| Crystal | Symmetry | System | Functional | Remark | Volume [Å³/atom] | experimental value |
|---|---|---|---|---|---|---|
| double perovskite Ba2FeMoO6 | Fm-3m | -2.4% biaxial strain in the (110) plane | DFT-r2SCAN | - | 12.7 | unstrained Ba2FeMoO6 (Fm-3m): volume 13.13 Å³/atom (diffraction) |
| Al5Ga3N8 | C222 | - | DFT-PBEsol | - | 8.7 | - |
| Ti2TaC | P6_3/mmc, #194 | at 20 GPa | HSE03 | - | 12.9 | - |
| Nb4CoNi3Si4 | Pm, #6 | - | MACE-MPA-0 (machine-learned potential) | - | 13.6 | - |
| Ni3Al | I4/mmm, #139 | - | DFT-HSE06 | - | 11.0 | - |
| Ba2CoPO6 | Fm-3m, #225 | spins alternating (001) planes | DFT-r2SCAN | - | 12.3 | - |
| TiFe2Al | P4/mmm, #123 | -0.75% biaxial strain in the (100) plane | vdW-DF2 | - | 12.8 | - |
| alpha-AgGaO2 | R-3m, #166 | +0.75% biaxial strain in the (0001) plane | DFT-r2SCAN | - | 12.2 | unstrained AgGaO2 (Pna21): volume 13.59 Å³/atom (293 K, diffraction) |
| CsAlS2 | C2/c, #15 | -1.5% uniaxial strain along [010] | DFT-HSE06 | - | 31.7 | - |
| Na4TeO5 | I4, #79 | +1% biaxial strain in the (110) plane | PET-OMAD-S (machine-learned potential) | - | 13.4 | unstrained Na4TeO5 (P-1): volume 11.88 Å³/atom (diffraction) |
| B11 TiAg | P4/nmm | - | DFT-HSE06 | - | 17.3 | TiAg (P4/mmm): volume 17.17 Å³/atom (diffraction) |
| Sn2PtS3Se3 | P3m1, #156 | +1.6% biaxial strain in the (0001) plane | rev-vdW-DF2 | - | 22.9 | - |
| Cd4Pd6SnPb | C2/m, #12 | - | PET-OMat-S (machine-learned potential) | - | 18.3 | - |
| Na2WF6 | Immm, #71 | - | DFT-r2SCAN | - | 11.9 | - |
| W2MoReSe8 | Imm2, #44 | - | GFN1-xTB (tight binding) | doubtful: it relaxed to a cell whose proportions differ from the given one's by over 8% | 19.0 | - |
| SrB2PbO6 | R-3 | +3% biaxial strain in the (0001) plane | DFT-r2SCAN | - | 12.9 | - |